First-principles data

RbCrF6 [R-3] by DFT (r2SCAN) (remark: without LO-TO splitting) => top optical phonon 661 cm⁻¹
SnGe8Pb3 [Pmm2, orthorhombic], under 0.5 GPa pressure by SevenNet-0 (machine-learned potential) (remark: doubtful: it relaxed to a cell whose proportions differ from the given one's by over 8%; without LO-TO splitting) => top optical phonon 213 cm⁻¹
Hf3CN2 [I4/mmm] by DFT (PBEsol) (remark: without LO-TO splitting) => top optical phonon 582 cm⁻¹
TaRu5Si4 [P4/mmm, tetragonal], under 4 GPa pressure by hybrid DFT (HSE06) (remark: without LO-TO splitting) => top optical phonon 478 cm⁻¹
La4Sc2O9 [P-3m1, trigonal] by MACE-MPA-0 (machine-learned potential) (remark: without LO-TO splitting) => top optical phonon 614 cm⁻¹
Li4RaSb2 [R-3m, rhombohedral], +1% biaxial strain parallel to (0001) by HSEsol (remark: without LO-TO splitting) => top optical phonon 355 cm⁻¹
MnFeAl [P4/nmm, tetragonal] by hybrid DFT (HSE06) (remark: doubtful; without LO-TO splitting) => top optical phonon 294 cm⁻¹
ordered Cs0.5Rb1.5Se [P-4m2, tetragonal], in the CsRb3S2 lattice by DFT (r2SCAN) (remark: without LO-TO splitting) => top optical phonon 125 cm⁻¹
CuHg2AlTe4 [I-42m, tetragonal] by DFT (PBEsol) (remark: without LO-TO splitting) => top optical phonon 290 cm⁻¹
HfPt [P4/nmm] by hybrid DFT (HSE06) (remark: without LO-TO splitting) => top optical phonon 149 cm⁻¹
CdHg2ZnTeS3 [Amm2, orthorhombic] by PET-MAD-S 1.6 (machine-learned potential) (remark: without LO-TO splitting) => top optical phonon 284 cm⁻¹
AuPO4 [I-4, tetragonal] by DFT (PBEsol) (remark: without LO-TO splitting) => top optical phonon 1002 cm⁻¹
TiRhPdAg [Pmmm, orthorhombic] by DFT (PBEsol) (remark: without LO-TO splitting) => top optical phonon 237 cm⁻¹
MgPb3SnS5 [R3m] by DFT (PBEsol) (remark: without LO-TO splitting) => top optical phonon 275 cm⁻¹
chalcopyrite MgGeP2, -2% biaxial strain parallel to (100) by hybrid DFT (HSE06) (remark: without LO-TO splitting) => top optical phonon 402 cm⁻¹
Hf4CO [P2/m] by HSEsol (remark: without LO-TO splitting) => top optical phonon 611 cm⁻¹
Ba2SrCu3O6 [C2/m, monoclinic], +0.8% biaxial strain parallel to (100) by DFT (r2SCAN) (remark: without LO-TO splitting) => top optical phonon 443 cm⁻¹
ZnSe [R3m] by DFT (PBEsol) (remark: without LO-TO splitting) => top optical phonon 227 cm⁻¹ [lab value: ZnSe (zinc blende, F-43m): highest zone-centre phonon = 205 cm⁻¹ (powder, 300 K, Raman scattering)]
InGa2AlAs4 [Pmm2], +0.8% biaxial strain in the (100) plane by SOGGA (remark: without LO-TO splitting) => top optical phonon 364 cm⁻¹
Y2RuNiZn [Imm2, orthorhombic], +1% biaxial strain parallel to (001) by DFT (r2SCAN) (remark: without LO-TO splitting) => top optical phonon 194 cm⁻¹
TaAu [Cmcm, orthorhombic] by EAM (force field) (remark: without LO-TO splitting) => top optical phonon 121 cm⁻¹
CdZn2S3 [Cc, monoclinic], under 2 GPa pressure by DFT (PBEsol) (remark: without LO-TO splitting) => top optical phonon 343 cm⁻¹
TaNiSi4 [R-3m, rhombohedral] by DFT (PBEsol) (remark: without LO-TO splitting) => top optical phonon 415 cm⁻¹
Ba2CrSbO6 [Fm-3m], +1.5% biaxial strain in the (111) plane by PBE0 (remark: without LO-TO splitting) => top optical phonon 740 cm⁻¹